Calculated properties

VMo₃S₈ [Pmm2] was studied in rVV10, where its ΔHf equals -0.97 eV atom⁻¹.

GaPdHf [P6̄2m] was studied in DFT (PBEsol), where its volume per atom equals 16.8 A^3/atom. In experiments on GaPdHf (P-62c), the volume is 16.99 Å³/atom (293 K, diffraction).

ZnCdAsH [R3̄m] was studied in HSE06 hybrid DFT, where its theoretical bandgap equals 0.63 eV.

VMgF₆ [C2/m] (ε_biax = +2% in the (100) plane) was studied in DFT (PBEsol), where its volume per atom equals 13.9 A^3/atom.

Within HSE06 hybrid DFT, CdSn₂S₃ [I4/mmm] (I4mm ordering) is found to have a theoretical bandgap of 0.00 eV.

Within BEEF-vdW, Cd₅Ru₆P [Immm] is found to have a magnetic moment per atom of 0.24 μB/atom.

AsS [C2/c] (under 1.5 GPa) was studied in HSE06+D3, where its theoretical smallest valence-to-conduction band gap at the same k-point equals 2.331 eV.

Within PBEsol+SOC, Pt₅Cr [P4/mmm] (ε_biax = +0.5% in the (001) plane) (remark: doubtful: the run may have ended in a false, metastable or unconverged electronic or spin state) is found to have a maximum local spin moment of 0.200 μB and a magnitude of the largest atomic orbital magnetic moment of 0.005 μB.